## GaVCGe (R3m, no. 160)
PBE results
E_f: 0.32 eV atom⁻¹

## AuScO2 (P63/mmc, no. 194), (0001) plane strained biaxially by +3%
revPBE results
harmonic average of the effective mass of holes over crystal directions: 0.922 m_0
total energy per atom referenced to zero strain: 15.53 meV per atom
mean biaxial stress (tension positive): 5.429 GPa

## Rb3CoNiO4 (Cmcm, no. 63)
PBE+U results
V/N: 18.5 Å³/atom

## lead selenide (Cmcm, no. 63)
rev-vdW-DF2 results
computed band-gap energy: 0.73 eV
experimental value: PbSe (rocksalt, Fm-3m): band gap 0.26 eV (direct)

## HfVPtSe6 (P3m1, no. 156), (11-20) plane strained biaxially by -1%
PBE+D3(BJ) results
density of states within about 0.2 eV of the Fermi energy: 0.324 states/eV per atom
electron spin polarization in an energy window around EF: 63.22 %
largest single-site spin moment (m_max): 1.350 μ_B
total energy per atom referenced to zero strain: 1.275 meV per atom
mean biaxial stress (tension positive): -0.905 GPa

## GeSn2N4 (P21/m), +2% biaxial strain in the (001) plane
PBE results
total energy per atom referenced to zero strain: 6.929 meV per atom
mean biaxial stress (tension positive): 3.608 GPa

## Ge2Sb2Te5 (Cm), +2% biaxial strain in the (001) plane, other dimensions held
PBE results
nearest-neighbor distance averaged over all atoms: 2.847 Å
shortest bond length from Sb to its first coordination sphere: 2.881 Å
longest Sb–X distance (X = first-shell neighbor): 3.380 Å

## Mo3VS4Se4 (P3m1, no. 156), (0001) plane strained biaxially by +1%
PBE+D3(BJ) results
lattice constant a: 3.244 Å
lattice parameter c: 24.54 Å
theoretical density: 5.814 g/cm³
nearest-neighbor distance averaged over all atoms: 2.436 Å
shortest bond length from Mo to its first coordination sphere: 2.410 Å
longest Mo–X distance (X = first-shell neighbor): 2.530 Å

## SnSi3Ge4 (Amm2, no. 38), biaxially strained by -3% in the (001) plane, cell otherwise fixed
PBE results
minimum optical phonon frequency ω_min at the Γ point (imaginary modes negative): 37.02 cm^-1

## CdMgCl4, sheet, +1.6% biaxial strain in its plane
PBE+D3(BJ) results
ionisation energy: 7.97 eV

## CuZn4O5 (Imm2, no. 44)
MACE-MPA-0 (machine-learned potential) results
V/N: 12.4 Å³/atom

## AlBNAs (P-6m2, no. 187)
r2SCAN results
remark: doubtful: the gap is so narrow that the bands may be crossed or inverted
computed lowest direct band-gap energy E_dir: 0.413 eV

## In4PSb3 (Cm, no. 8), (010) plane strained biaxially by +0.8%
PBEsol results
longest In–X distance (X = first-shell neighbor): 2.881 Å
lattice strain perpendicular to the (010) planes: -0.552 %

## KLaHf2O6 (Amm2, no. 38), 8 GPa
PBE results
computed band-gap energy: 3.52 eV

## PbAsSe, sheet
revPBE results
electron affinity (EA): 4.80 eV

## face-centered cubic iridium
LAK results
density of states within about 0.4 eV of the Fermi energy: 0.921 states/eV per atom

## PtPdGeSi (Pm, no. 6), [100] axis strained uniaxially by -2%
PET-OMat-S (machine-learned potential) results
V/N: 15.9 Å³/atom

## B2 NiMn
PBEsol results
V/N: 11.9 Å³/atom
experimental value: volume 13.23 Å³/atom (diffraction)

## Pt3NiSi4 (Pm)
PET-OMat-S (machine-learned potential) results
E_f: -0.61 eV atom⁻¹

## GaAlNAs (P3m1, no. 156), (0001) plane strained biaxially by -3%
revPBE+D3 results
density of states within about 0.2 eV of the Fermi energy: 0.173 states/eV per atom

## Mg5HgS6 (P3m1, no. 156)
PET-OMat-S (machine-learned potential) results
E_f: -1.20 eV atom⁻¹

## Ga4AlAs5 (I-4, no. 82)
PBE results
theoretical density: 4.768 g/cm³
nearest-neighbor distance averaged over all atoms: 2.485 Å
lattice constant a: 9.084 Å
lattice parameter c: 5.744 Å
average distance from the As site to its 4 nearest neighbors: 2.488 Å

## SiGe (P63/mmc)
optB88-vdW results
remark: doubtful
density of states within about 0.2 eV of the Fermi energy: 0.363 states/eV per atom

## γ-copper(I) bromide (F-43m, no. 216), starting from the zincblende phase
PET-MAD-S 1.6+D3(BJ) (machine-learned potential) results
E_f: -0.43 eV atom⁻¹
experimental value: formation enthalpy -104.6 kJ/mol (298 K)

## pyrite-type CdS2 (Pa-3, no. 205)
PBE results
V/N: 21.9 Å³/atom

## zinc blende gallium phosphide
HSE06@PBE results
computed band-gap energy: 2.32 eV
experimental value: band gap 2.26 eV (approximate)

## PbFCl-type BaFBr
PBEsol results
low-frequency dielectric constant: 9.1

## nickel(II) sulfide (Fm-3m, no. 225), [111] axis strained uniaxially by +4.5%
PBE results
V/N: 13.4 Å³/atom
experimental value: unstrained NiS (R3m): volume 13.96 Å³/atom (diffraction)

## WReS2Se2 (P3m1, no. 156)
PBE results
density of states within about 0.4 eV of the Fermi energy: 0.417 states/eV per atom

## MgCdGa4O8 (F-43m, no. 216), (001) plane strained biaxially by -2%
PBEsol results
computed band-gap energy: 2.10 eV

## LiSbS2 (R-3m)
PBEsol results
lattice constant a: 3.846 Å
lattice parameter c: 18.53 Å
theoretical density: 4.047 g/cm³
nearest-neighbor distance averaged over all atoms: 2.689 Å
shortest bond length from Sb to its first coordination sphere: 2.736 Å
longest Sb–X distance (X = first-shell neighbor): 2.736 Å

## WRu (R-3m, no. 166)
PBEsol results
lattice constant a: 2.752 Å
lattice parameter c: 13.35 Å
theoretical density: 16.21 g/cm³
nearest-neighbor distance averaged over all atoms: 2.734 Å